Calculated properties

NaSrHfNbO6 (F-43m)
functional: SOGGA11
enthalpy of formation: -2.60 eV/atom

LaYTa2O8 (C2)
functional: MACE-MPA-0 (machine-learned potential)
enthalpy of formation: -3.42 eV/atom

tetragonal Ni₇GaAs₂ (I4/mmm), +1% (001) biaxial strain
functional: MACE-MPA-0 (machine-learned potential)
strain energy per atom: 0.674 meV/atom
mean in-plane normal stress in the tension-positive convention: 0.822 GPa

trigonal Hg₅ZnSe₅Te (P3)
functional: r²SCAN
ρ: 7.509 g/cm^3
average distance from each atom to its closest neighbor: 2.608 Å
lattice parameter a: 7.539 Å
lattice parameter c: 7.147 Å
mean bond length between the Hg site and its 4 nearest neighbours: 2.714 Å

tetragonal Sc₅PSe₄ (I4/m), under 2 GPa pressure
functional: r²SCAN
lattice parameter a: 8.567 Å
lattice parameter c: 5.391 Å
ρ: 4.798 g/cm^3
average distance from each atom to its closest neighbor: 2.609 Å
shortest P–neighbor distance in the first coordination shell: 2.515 Å
longest P–neighbour distance in the first coordination sphere: 2.696 Å

C4H6N2Se3 (P21/c)
functional: rVV10
remark: doubtful: two programs disagree under rVV10
electron effective mass m*: 2.70 m₀

triclinic HgInBr₄ (P1̄)
functional: r2SCAN+D3(BJ)
electron effective mass m*: 0.93 m₀

K2PbHfSe4 (P2/m)
functional: r²SCAN
compression modulus: 39 GPa

orthorhombic CoPd (Pnma)
functional: PBEsol
total magnetic moment per atom: 1.10 μ_B/atom
observed: CoPd (alloy, Fm-3m): saturation moment per atom 1.165 μB (magnetic induction)

orthorhombic YScGaN₃ (Imm2)
functional: LAK
electron effective mass m*: 0.42 m₀

tetragonal CHN
functional: vdW-DF-cx
remark: without LO-TO splitting
ω_max(Γ): 2884 cm-1

orthorhombic InGaNAs (Pmm2)
functional: r²SCAN
ρ: 6.087 g/cm^3
average distance from each atom to its closest neighbor: 2.248 Å
lattice parameter a: 3.764 Å
cell length b: 3.822 Å
lattice parameter c: 15.56 Å
mean bond length between the N site and its 4 nearest neighbours: 2.147 Å

4H-SnS₂, +1% [112̄0] uniaxial strain
functional: r²SCAN
median of the optical transition energies: 5.939 eV

SrZrTeO6 (P312), at 6 GPa
functional: PBEsol
absorption edge at α = 10 μm⁻¹: 4.025 eV
optical reflectance for 589 nm light: 12.43 %
589 nm refractive index: 2.089
extinction coefficient at 589 nm: 0.000
193 nm refractive index: 2.251
extinction coefficient at 193 nm: 0.668

cubic Rn (Im3̄m), under 3 GPa pressure
functional: TASK
calculated E_gap: 7.70 eV

C7H4F2Se (P21/m), at 1 GPa
functional: HISS+SOC
calculated minimum vertical band gap: 2.073 eV
mh* (harmonic average over directions): 0.690 m₀

hexagonal TaCo₃ (P6₃/mmc)
functional: r²SCAN
compression modulus: 274 GPa

triclinic C₆H₂B₂Cl₂O₄ (P1̄), under 4 GPa pressure
functional: r2SCAN+D3(BJ)
longest B–neighbour distance in the first coordination sphere: 1.378 Å
volume change: -16.82 %

B2 RhMn
functional: r2SCAN+SOC
calculated E_gap: 0.00 eV

trigonal Nb₂Ta₄Mo₃ (P3̄m1)
functional: r²SCAN
enthalpy of formation: -0.09 eV/atom

MgZnTe2 (Pmn21)
functional: DD-RSH-CAM
calculated E_gap: 2.89 eV

trigonal Ga₂Al₂NSb₃ (P3m1)
functional: PBEsol
enthalpy of formation: 0.06 eV/atom

tetragonal CrFe₂Ni₅ (I4/mmm), -3% (001) biaxial strain
functional: PBEsol
remark: doubtful
total magnetic moment per atom: 0.64 μ_B/atom

cubic Ag₃Sn (Fm3̄m), cell parameters taken from Pd₃Sn
functional: LAK
density of states N(E) averaged over approximately EF ± 0.2 eV: 0.202 states/eV per atom
avg. Fermi velocity vF: 13.49 10⁵ m/s